First-principles data

At the rigid-ion Morse (force field) level, orthorhombic MgTiSnO<sub>5</sub> (Cmc2<sub>1</sub>) shows a G<sub>VRH</sub> of 74.23 GPa, an E<sub>Hill</sub> of 192.3 GPa, a maximum zone-centre vibrational frequency of the computational cell of 849.1 1/cm, an enthalpy of mixing ΔH<sub>mix</sub> from the Cmcm end members MgTi<sub>2</sub>O<sub>5</sub> and MgSn<sub>2</sub>O<sub>5</sub> of 10.45 meV atom⁻¹, an isotropic Poisson ratio (VRH) of 0.296 and a polycrystalline longitudinal sound velocity of 7.478 km/s.
At the DFT (PBEsol) level, the cubic Ni<sub>2</sub>CuZn (110) surface (Fm-3m) (6.1 Å thick layer) shows a vacuum work function of 5.0 eV.
According to r2SCAN+D3(BJ), a two-dimensional crystal of monoclinic ordered MoS<sub>1.25</sub>Se<sub>0.25</sub>Te<sub>0.5</sub> (Cm) (2 monolayers) (remark: doubtful) has an ionization energy of 4.4 eV.
At the DFT (PBEsol) level, the orthorhombic PdNi<sub>2</sub> (010) surface (Immm) (3.5 Å thick layer) shows a magnetic moment of 0.6 μB per atom.
According to DFT (PBE), the monoclinic MnCu<sub>5</sub> (001) surface (P2/m) (19.0 Å thick layer) has a density of states N(E) averaged over approximately E<sub>F</sub> ± 0.2 eV of 0.450 states/eV per atom, a spin polarisation of the electronic states near the Fermi level of -30.00 % and a maximum atom-resolved spin moment of 3.332 μB.
At the r2SCAN meta-GGA level, the neutral Co<sub>Li</sub> defect in layered lithium cobalt oxide (+2% biaxial (0001) strain, 28-atom supercell, elemental reference states) (remark: doubtful: it includes the strain energy of another functional's geometry) shows a ΔE<sub>f</sub> of 8.9 eV.
According to PET-OMat-S (machine-learned potential), the neutral v<sub>In</sub> defect in zincblende indium arsenide (F-43m) (32-atom simulation cell, In-rich chemical potentials) has a ΔE<sub>f</sub> of 3.1 eV.
According to HSE06@PBE, the (100) surface of Ag2InAlSe4 (I-4) (9.0 Å film) has an electron affinity (EA) of 4.9 eV.
According to HSE06@PBE, a two-dimensional crystal of trigonal WSeTe (P-3m1) (2 monolayers) has an ionization energy of 4.3 eV.
According to DFT (PBE), the In<sub>Zn</sub> defect in rhombohedral ZnSiPAs (R3m) (substituted fraction x = 1/7) has a density of states N(E) averaged over approximately E<sub>F</sub> ± 0.4 eV of 0.265 states/eV per atom.
At the DFT (PBEsol) level, the (010) surface of Pd4Co2Si3 (Amm2) (20.6 Å film) shows a mean nearest-neighbor separation of 2.334 angstrom, a slab thickness between the outermost nuclei of 19.46 angstrom and a minimum interatomic distance of 2.255 angstrom.
According to PET-OMAD-S (machine-learned potential), the monoclinic Zr<sub>4</sub>PtZn (100) surface (C2/m) (21.7 Å thick layer) has a surface energy γ of 2.0 J/m^2.
According to r2SCAN meta-GGA, cubic TiCo (Pm-3m) has a mean Fermi speed of 4.221 10⁵ m/s and a spin polarisation of the electronic states near the Fermi level of 66.95 %.
At the DFT (PBEsol) level, monoclinic HfSnC<sub>2</sub> (Cm) shows a mean atomic volume of 16 Å³ per atom.
At the r2SCAN+rVV10 level, rhombohedral YScAl<sub>2</sub>O<sub>6</sub> (R3) shows a bulk elastic modulus of 196 GPa.
According to DFT (PBEsol), the Sb<sub>Ge</sub> defect (4-fold site) in rhombohedral MgAu<sub>2</sub>TiGe<sub>2</sub> (R3m) (dopant: Sb, 12.5%) (remark: doubtful) has a total spin moment per cell of 0.339 μB and a maximum atom-resolved spin moment of 0.068 μB.
At the DFT (PBEsol) level, the rhombohedral ordered In<sub>0.8</sub>Ga<sub>0.2</sub>As (11-20) surface (R3m) (8.5 Å thick layer) shows a theoretical energy band gap of 0.9 eV. In experiments on In0.8Ga0.2As (alloy, zinc blende, F-43m), the band gap is 0.55 eV (film, 77 K, photoluminescence).
According to DFT (PBEsol), a thin (001)-oriented layer of ordered Hf<sub>0.5</sub>Zr<sub>0.5</sub>Si (slab thickness of about 12 Å, indexed in the ordered cell, Zr atoms nearest the surface replaced with Ti) has a theoretical energy band gap of 0.0 eV.
According to DFT (PBEsol), the (10-10) surface of wurtzite HgTe (P63mc) (12.0 Å film) has an electron affinity (EA) of 4.5 eV. Experimentally, HgTe (F-43m) has an electron affinity of 5.5 eV.
According to SevenNet-0 (machine-learned potential), orthorhombic Co<sub>2</sub>NiSi<sub>6</sub> (Immm) has a mean atomic volume of 13 Å³ per atom.
According to PBE+D3(BJ), Pb substituting for Na in Au2Na (Fd-3m) (1 in 8) has a substitutional energy of 1.0 eV.
At the DFT (PBEsol) level, the cubic ordered Ta<sub>0.5</sub>Nb<sub>0.5</sub> (110) surface (Pm-3m) (9.3 Å thick layer) shows a mean nearest-neighbor separation of 2.748 angstrom, a slab thickness between the outermost nuclei of 6.794 angstrom and a minimum interatomic distance of 2.728 angstrom.
According to HSE06@PBE, the (010) surface of HfSiO4 (Cmmm) (9.8 Å film) has an ionization energy of 8.1 eV.
At the DFT (PBEsol) level, the trigonal Mg<sub>2</sub>ZnO<sub>3</sub> (10-10) surface (P-3m1) (5.2 Å thick layer) shows a mean nearest-neighbor separation of 1.970 angstrom, a slab thickness between the outermost nuclei of 4.423 angstrom and a minimum interatomic distance of 1.894 angstrom.